ScSi (space group Pnma) by PET-MAD-S 1.6 (machine-learned potential) -> formation enthalpy -0.87 eV atom⁻¹
SbP5 (space group Cm), neutral P vacancy defect (site 4 of 5), 60-atom supercell by r2SCAN+D3(BJ) -> mean outward relaxation of the nearest neighbours around the defect -0.273 angstrom, maximum host-atom displacement 0.401 angstrom
SrAs2O6(10-11) (space group P63/mcm), slab thickness = 7.9 Å by DFT (r2SCAN) -> CBM depth below vacuum 3.56 eV
Co2PdNi(100) (space group I-4m2), slab thickness = 5.4 Å by hybrid DFT (HSE06) (remark: doubtful: it includes the strain energy of another functional's geometry) -> surface energy σ 1.40 J m-2
Sr2FeNbO6 (space group P21/c) by HISS (remark: not the ground state; doubtful) -> reciprocal of the direction-averaged inverse hole effective mass 0.710 m_0
Pd2Ni2Zn3(110) (space group R-3m), slab thickness = 10.5 Å by DFT (r2SCAN) -> E_vac − EF 4.21 eV
HfCoPt2 (space group P4/mmm), Au substituting for Pt, 25% Au by DFT (r2SCAN) -> electronic DOS in a window of about ±0.4 eV centered on the Fermi energy 0.346 states/eV per atom, spin polarization P close to the Fermi level -64.96 %, cell spin magnetic moment 0.874 μB, maximum site-projected spin moment 0.781 μB
Sc3RhAu2 (space group P4/mmm) by DFT (r2SCAN) -> electronic DOS in a window of about ±0.4 eV centered on the Fermi energy 0.628 states/eV per atom
ordered Si0.5Sn0.5 (space group P2/m), neutral Sn vacancy defect (next to 3 Si and 1 Sn), supercell size: 24 atoms, chemical potential limit: Sn-rich by hybrid DFT (HSE06) (remark: doubtful: it includes the strain energy of another functional's geometry) -> formation energy 1.35 eV
Au3Cu (space group Pmmm) by DFT (LDA) -> electronic DOS in a window of about ±0.2 eV centered on the Fermi energy 0.284 states/eV per atom, average vF 10.42 10⁵ m/s
TiAu2Zn2 (space group Cmcm) by r2SCAN+SOC -> V/N 15.8 Å³ per atom
GaAl2N3(10-10) (space group P31m), slab thickness = 9.4 Å by hybrid DFT (HSE06) -> calculated bandgap 3.85 eV [experiment: GaAl2N3 (alloy, P63mc): band gap = 4.87 eV (film, optical transmittance and reflectance)]
ordered Na0.75Li0.25TiIrSn (space group P-43m) by hybrid DFT (HSE06) -> V/N 16.2 Å³ per atom
Sr3Cd2P4(010) (space group C2/m), slab thickness = 6.4 Å by DFT (LDA) (remark: doubtful: the cells may differ in a second way, such as a distortion that only some of them made, so their differences needn't come from the stated change) -> CBM depth below vacuum 3.00 eV
TiTaMo2 (space group P4mm), neutral Mo-on-Ti antisite defect, 32-atom supercell, elemental reference states by PET-MAD-S 1.6 (machine-learned potential) -> formation energy -0.16 eV
Zr6FeSi2 (space group P31m) by DFT (PBEsol) -> electronic DOS in a window of about ±0.4 eV centered on the Fermi energy 1.009 states/eV per atom
La6IrSn2(10-10) (space group P-62m), slab thickness = 22.0 Å by vdW-DF-cx (remark: doubtful: it includes the strain energy of another functional's geometry) -> surface energy σ 1.10 J m-2
Ba3Hf2VO9 (space group P-3m1), neutral Cu in an interstitial position, 30-atom supercell by DFT (PBEsol) -> spin polarization P close to the Fermi level 97.70 %, cell spin magnetic moment 3 μB, maximum site-projected spin moment 1.246 μB
Ru2IrSi3(101) (space group P4/mmm), slab thickness = 11.2 Å by DFT (PBEsol) -> E_vac − EF 4.86 eV
Ti3Ni4 (space group R-3), La substituting for Ti, 1 in 12 by PET-OMat-S (machine-learned potential) -> substitution energy E_sub 1.25 eV
Sc4Co3Ga (space group P4/mmm), neutral Co vacancy defect (site 1 of 2), 32-atom supercell by DFT (r2SCAN) (remark: doubtful) -> cell spin magnetic moment 5.38 μB
Co6Zn2CdSi3 (space group Cmmm) by DFT (r2SCAN) -> density ρ 8.285 g/cm³, mean nearest-neighbor separation 2.377 angstrom, unit-cell parameter a 3.812 angstrom, lattice parameter b 11.45 angstrom, lattice parameter c 6.258 angstrom, mean interatomic distance between zinc and its 14 nearest neighbouring atoms 2.711 angstrom
LaYO2Te (space group I4mm) by hybrid DFT (HSE06) -> calculated largest gap near EF 2.245 eV, calculated energy of the lowest unoccupied state relative to the highest occupied state 2.245 eV
YPt2Ge (space group P63/mmc) by DFT (r2SCAN) -> calculated bandgap 0.00 eV
CuAgBrCl3 (space group P1) by optB88-vdW -> electronic DOS in a window of about ±0.4 eV centered on the Fermi energy 0.640 states/eV per atom
UPS(100) (space group P4/nmm), slab thickness = 7.4 Å by PBEsol+SOC -> net magnetization 0.48 μB/atom
Ti3PdAl2 (space group Cmmm), (100) surface, 9.5 Å film by hybrid DFT (HSE06) -> calculated bandgap 0.00 eV
dolerophanite (Cu2SO5) by HISS -> calculated energy of the lowest unoccupied state relative to the highest occupied state 4.181 eV, maximum site-projected spin moment 0.800 μB [experiment: ordered moment = 0.86 μB (monoclinic dolerophanite, for Cu, 1.5 K, neutron powder diffraction)]
RbO8 (space group C2/m), (100) surface, 14.0 Å film by DFT (PBEsol) -> E_vac − EF 4.72 eV
Sc5Al3(100) (space group I4/mmm), slab thickness = 4.3 Å by DFT (r2SCAN) -> calculated bandgap 0.00 eV
PtAu3Ag4 (space group P-1), neutral Ag vacancy defect (next to 6 Ag, 5 Au and 1 Pt), 32-atom supercell by DFT (r2SCAN) -> mean outward relaxation of the nearest neighbours around the defect -0.038 angstrom, maximum host-atom displacement 0.090 angstrom
ordered W0.5Mo0.5, (111)-oriented film, approximately 7 Å thick, with Ta on the outermost W sites by optB86b-vdW -> electronic DOS in a window of about ±0.2 eV centered on the Fermi energy 0.762 states/eV per atom